Ta4VN5 in #187, +1.6% biaxial strain in (0001), no Poisson relaxation / SCAN / N(E) within ~0.2 eV of EF 0.058 states/eV per atom / strain energy per atom 13.01 meV/atom / mean in-plane stress (negative in compression) 12.75 GPa
WPtSe4 in P2/m, at 0.5 GPa / rVV10 / N(E) within ~0.2 eV of EF 0.557 states/eV per atom
BaZrPb6 in #123 / revPBE / N(E) within ~0.2 eV of EF 0.692 states/eV per atom
1T-NiTe2 in #164, under biaxial strain of +1.5% in the (10-10) plane / PBE+D3(BJ) / N(E) within ~0.2 eV of EF 0.550 states/eV per atom / mean carrier speed at the Fermi energy 5.998 10⁵ m/s / strain energy per atom 3.333 meV/atom / mean in-plane stress (negative in compression) 1.648 GPa
orthorhombic OsB2 in #59, pressure: 8 GPa / r2SCAN / N(E) within ~0.2 eV of EF 0.184 states/eV per atom / melting point 2247 K [observed: OsB2 (Pmmn) at ambient pressure: melting point = 1870 °C, or 2143 K]
cubic perovskite SrRuO3, pressure: 10 GPa / LDA / N(E) within ~0.2 eV of EF 0.956 states/eV per atom / largest on-site spin moment 0.001 Bohr magnetons [observed: SrRuO3 (Pnma) at ambient pressure: ordered moment = 1.4 μB (for Ru, neutron powder diffraction)]
TiTaRu4 in #216 / WC / N(E) within ~0.2 eV of EF 1.280 states/eV per atom
WSi2 in #191 / PBE / N(E) within ~0.2 eV of EF 0.442 states/eV per atom / mean carrier speed at the Fermi energy 8.125 10⁵ m/s
PtTl4 in #229 / PBE (remark: doubtful) / N(E) within ~0.2 eV of EF 0.652 states/eV per atom
rock-salt CrN, uniaxially strained by -1% along [111] / PBE (remark: not the ground state; doubtful: the average over energy may be far from the value at the Fermi level itself, and can even change the other way) / N(E) within ~0.2 eV of EF 1.145 states/eV per atom
TiMoN2 in #123 / r2SCAN / N(E) within ~0.2 eV of EF 0.551 states/eV per atom / mean carrier speed at the Fermi energy 5.554 10⁵ m/s
IrMoO5 in #38, +1.6% biaxial strain in (001), no Poisson relaxation / PBE (remark: doubtful) / N(E) within ~0.2 eV of EF 0.295 states/eV per atom
TiTaCSi in #160 / LDA / N(E) within ~0.2 eV of EF 0.594 states/eV per atom / mean carrier speed at the Fermi energy 4.319 10⁵ m/s
Ga4NPAs2 in R3m / vdW-DF-cx / N(E) within ~0.2 eV of EF 0.070 states/eV per atom
Cd2InN in Cmcm / revPBE / N(E) within ~0.2 eV of EF 0.264 states/eV per atom
SrRu2HfO6 in #155, fixed SrAl2HfO6 cell / LDA / N(E) within ~0.2 eV of EF 0.743 states/eV per atom / largest on-site spin moment 0.000 Bohr magnetons
GaN in #225, fixed ScN cell / SCAN / N(E) within ~0.2 eV of EF 0.173 states/eV per atom / mean carrier speed at the Fermi energy 2.683 10⁵ m/s
simple cubic As / PW91+SOC (remark: doubtful) / N(E) within ~0.2 eV of EF 0.431 states/eV per atom
WMoN2F2 in #187 / vdW-DF-cx / N(E) within ~0.2 eV of EF 1.224 states/eV per atom
Ta2Nb4C3 in C2/m, C2/m order with 50% unlike pairs / TPSS / N(E) within ~0.2 eV of EF 0.293 states/eV per atom
IrPd3Si4 in #6, pressure: 8 GPa / PBE / N(E) within ~0.2 eV of EF 0.226 states/eV per atom
Ga3P2As in P-3m1 / WC / N(E) within ~0.2 eV of EF 0.447 states/eV per atom
Mn2Ge2Se3Te in #6 / LDA / N(E) within ~0.2 eV of EF 0.346 states/eV per atom / spin polarisation in the vicinity of the Fermi level -10.59 % / largest on-site spin moment 4.106 Bohr magnetons
PtNiGe2 in #11, under biaxial strain of +0.75% in the (001) plane / optB88-vdW / N(E) within ~0.2 eV of EF 0.374 states/eV per atom / strain energy per atom 1.062 meV/atom / mean in-plane stress (negative in compression) 1.463 GPa
VNbO4 in #65, +3.6% biaxial strain in (001), no Poisson relaxation / PBEsol / N(E) within ~0.2 eV of EF 0.524 states/eV per atom / spin polarisation in the vicinity of the Fermi level 80.31 % / largest on-site spin moment 1.543 Bohr magnetons / strain energy per atom 39.09 meV/atom / mean in-plane stress (negative in compression) 15.13 GPa
ZrWMo2N4 in #10, pressure: 3 GPa / LDA / N(E) within ~0.2 eV of EF 0.450 states/eV per atom
Fe4Mn in #166, pressure: 4.5 GPa / vdW-DF-cx / N(E) within ~0.2 eV of EF 1.618 states/eV per atom / spin polarisation in the vicinity of the Fermi level -2.12 % / largest on-site spin moment 0.784 Bohr magnetons
Nb3Co3SnGeSi2 in Pm / rev-vdW-DF2 / N(E) within ~0.2 eV of EF 0.853 states/eV per atom
Nb2TiVSi4 in Pmm2 / PBE / N(E) within ~0.2 eV of EF 0.489 states/eV per atom
Ti4NbN5 in C2/m, +1% biaxial strain in the (010) plane / r2SCAN / N(E) within ~0.2 eV of EF 0.423 states/eV per atom / strain energy per atom 3.176 meV/atom / mean in-plane stress (negative in compression) 5.552 GPa
ScP2S4I in #123, pressure: 4.5 GPa / PBEsol+SOC / N(E) within ~0.2 eV of EF 0.276 states/eV per atom
RuNi3Si4 in #6, under biaxial strain of +0.5% in the (001) plane / PBE / N(E) within ~0.2 eV of EF 0.234 states/eV per atom / strain energy per atom 0.610 meV/atom / mean in-plane stress (negative in compression) 1.508 GPa